Task: estimate the DFT-r2SCAN result for Al5N4As (No. 8).
Answer: a 5.537 Å, lattice parameter b 16.82 Å and lattice parameter c 3.171 Å

Q: What does DFT-r2SCAN give for YAlSi2 (No. 164)?
A: The a is 4.110 Å, the lattice parameter c is 10.74 Å, the theoretical density is 3.636 g/cm^3, the ⟨dNN⟩ is 2.580 Å and the min. internuclear distance is 2.378 Å.

Q: What does DFT-PBEsol give for a (110) surface slab of Au8Ag (slab thickness ca. 12 Å, Miller indices {100} referred to the underlying cubic lattice)?
A: The a is 4.093 Å, the lattice parameter b is 12.21 Å, the ⟨dNN⟩ is 2.858 Å and the vertical distance between the top and bottom atoms is 10.13 Å.

Q: What does DFT-r2SCAN give for Cu_{Ni} in WCoNi2 (No. 139) (1 out of 18)?
A: The a is 3.498 Å, the lattice parameter c is 7.522 Å, the average bond length at the dopant site (12 nearest neighbors) is 2.547 Å and the relative change in mean atomic volume is 0.269 %.

Task: estimate the DFT-r2SCAN result for Co_{Ir} (site 1 of 3) in Ca2Ir4InGe3 (No. 21) (1 out of 12).
Answer: a 5.920 Å, lattice parameter b 5.922 Å, lattice parameter c 10.57 Å, average bond length at the dopant site (4 nearest neighbors) 2.397 Å and relative change in mean atomic volume -0.822 %

Task: estimate the DFT-r2SCAN result for Cd_{In} in ordered LaPd2In0.5Al0.5 (No. 164) (1 out of 4).
Answer: a 4.553 Å, lattice parameter c 9.545 Å, average bond length at the dopant site (6 nearest neighbors) 2.747 Å and relative change in mean atomic volume -0.215 %

Task: estimate the DFT-r2SCAN result for K2Hg2SO3Cl4 (No. 11).
Answer: a 9.613 Å, lattice parameter b 5.998 Å, lattice parameter c 10.25 Å and conventional unit cell angle β 110.6 degrees
In the lab, K2Hg2SO3Cl4 (P21/m) shows a = 9.532, b = 5.959, c = 10.176 Å (on the paper's own axes).

Task: estimate the DFT-r2SCAN result for Mn5Si3-type Zr5Si3 (P63/mcm).
Answer: a 7.992 Å and lattice parameter c 5.578 Å
When it is measured, a = 7.89, c = 5.56 Å (D8_8).

Q: What does DFT-HSE06 give for triclinic CaGe2O5?
A: The a is 5.450 Å, the lattice parameter b is 5.520 Å and the lattice parameter c is 6.905 Å.
When it is measured, c = 6.862 Å (powder X-ray diffraction, on the paper's own axes).

Task: estimate the DFT-r2SCAN result for PtAu3 (Pmm2).
Answer: a 2.880 Å, lattice parameter b 4.800 Å and lattice parameter c 4.902 Å

Task: estimate the DFT-PBEsol result for Ir substituting for Ta in Ta2GaC MAX phase (P63/mmc) (1 in 16).
Answer: a 3.104 Å, lattice parameter c 13.35 Å, average bond length at the dopant site (3 nearest neighbors) 2.223 Å and relative change in mean atomic volume -0.569 %

Q: What does DFT-r2SCAN give for Ba2Pt5Au5 (No. 47) (remark: doubtful: the k-mesh, or the interpolation on it, may be too coarse)?
A: The a is 4.470 Å, the lattice parameter b is 5.630 Å and the lattice parameter c is 9.830 Å.

Q: What does DFT-PBEsol give for a (110) surface slab of VFe2Pt3 (~8 Å thick ({110} of the parent tetragonal lattice)) (remark: doubtful)?
A: The a is 3.799 Å, the lattice parameter b is 11.24 Å, the ⟨dNN⟩ is 2.612 Å and the vertical distance between the top and bottom atoms is 5.702 Å.

Task: estimate the DFT-r2SCAN result for Na_{Mg} in rocksalt magnesium selenide (1 out of 27).
Answer: a 5.483 Å, average bond length at the dopant site (6 nearest neighbors) 2.844 Å and relative change in mean atomic volume 0.536 %

Task: estimate the DFT-r2SCAN result for Al substituting for Ga in SrIn6Ga2 (P4/mmm) (1 in 8).
Answer: a 4.565 Å, lattice parameter c 11.04 Å, ⟨dNN⟩ at the dopant site 2.507 Å and relative change in mean atomic volume 0.052 %

Q: What does DFT-HSE06 give for ordered PbS0.25Se0.75 (No. 12)?
A: The a is 7.493 Å, the lattice parameter b is 4.328 Å, the lattice parameter c is 14.35 Å, the theoretical density is 7.957 g/cm^3, the ⟨dNN⟩ is 3.050 Å and the mean bond length at the Se site for 6-fold coordination is 3.078 Å.

Q: What does DFT-r2SCAN give for Al_{Zn} (site 4 of 5) in MgZn5S3Se3 (No. 8) (1 out of 15)?
A: The a is 14.58 Å, the lattice parameter b is 3.974 Å, the lattice parameter c is 9.392 Å, the average bond length at the dopant site (4 nearest neighbors) is 2.412 Å and the relative change in mean atomic volume is 1.050 %.

Task: estimate the DFT-r2SCAN result for K_{Ba} in Ba2Mg17 (No. 166) (1 out of 4).
Answer: a 10.64 Å, lattice parameter c 15.53 Å, average bond length at the dopant site (19 nearest neighbors) 3.930 Å and relative change in mean atomic volume 0.123 %

Q: What does DFT-r2SCAN give for potassium hexachloromanganate(II) (K4MnCl6) (No. 229)?
A: The a is 8.881 Å.

Task: estimate the DFT-r2SCAN result for TiMoC2 (No. 160).
Answer: a 3.005 Å and lattice parameter c 15.75 Å

Q: What does DFT-r2SCAN give for TaSnSe2 (No. 194)?
A: The a is 3.436 Å and the lattice parameter c is 18.47 Å.
In experiments on TaSnSe2 (P63/mmc), a = 3.42, c = 18.38 Å (powder X-ray diffraction).

Q: What does DFT-r2SCAN give for Ag_{Ta} (3-fold site) in tantalum nitride (TaN) (No. 189) (11.1% Ag doping)?
A: The a is 5.245 Å, the lattice parameter c is 2.893 Å, the average bond length at the dopant site (3 nearest neighbors) is 2.217 Å and the relative change in mean atomic volume is 1.139 %.

Task: estimate the HSE06+D3 result for Cd_{Hg} in hexagonal mercury(II) oxide (1 out of 12).
Answer: a 3.646 Å, lattice parameter c 8.805 Å, average bond length at the dopant site (2 nearest neighbors) 2.137 Å and relative change in mean atomic volume -3.003 %

Q: What does DFT-HSE06 give for Te substituting for Br (site 2 of 5) in CsHf2Br9 (P2/c) (1 in 36)?
A: The a is 10.65 Å, the lattice parameter b is 7.289 Å, the lattice parameter c is 13.55 Å, the ⟨dNN⟩ at the dopant site is 2.796 Å and the relative change in mean atomic volume is 0.469 %.

Q: What does DFT-r2SCAN give for ordered Cd0.4Hg0.4Zn0.2S (No. 22)?
A: The a is 5.770 Å, the lattice parameter b is 5.771 Å and the lattice parameter c is 29.25 Å.

Task: estimate the DFT-PBEsol result for La2FeGa10 (No. 69) (remark: not the ground state).
Answer: a 6.004 Å, lattice parameter b 6.049 Å and lattice parameter c 26.62 Å

Task: estimate the DFT-r2SCAN result for CaCoPdGe2 (No. 119).
Answer: a 4.159 Å and lattice parameter c 10.18 Å

Q: What does DFT-PBEsol give for Ga substituting for Si in Fe5Al2Si (Fmmm) (1 in 4)?
A: The a is 5.573 Å, the lattice parameter b is 5.571 Å, the lattice parameter c is 11.24 Å, the average bond length at the dopant site (8 nearest neighbors) is 2.415 Å and the relative change in mean atomic volume is 0.796 %.

Q: What does DFT-r2SCAN give for Nb_{Ti} in ordered Zr0.5Ti0.5B2 (No. 191) (25% Nb doping)?
A: The a is 3.106 Å, the lattice parameter c is 6.808 Å, the average bond length at the dopant site (12 nearest neighbors) is 2.417 Å and the relative change in mean atomic volume is 0.923 %.

Task: estimate the DFT-r2SCAN result for Fe_{Mn} in Sc2TiMnSi2 (No. 115) (1 out of 4) (remark: doubtful).
Answer: a 3.837 Å, lattice parameter c 7.036 Å, average bond length at the dopant site (8 nearest neighbors) 2.631 Å and relative change in mean atomic volume -0.556 %

Task: estimate the DFT-r2SCAN result for O_{N} (site 5 of 5) in Ga7AlN5P3 (No. 156) (1 out of 15).
Answer: a 3.438 Å, lattice parameter c 22.50 Å, average bond length at the dopant site (4 nearest neighbors) 2.108 Å and relative change in mean atomic volume 0.980 %

Q: What does DFT-r2SCAN give for Pt_{Rh} in FeIr9Rh2 (No. 123) (1 out of 8)?
A: The a is 3.831 Å, the lattice parameter c is 11.47 Å, the average bond length at the dopant site (12 nearest neighbors) is 2.730 Å and the relative change in mean atomic volume is 0.239 %.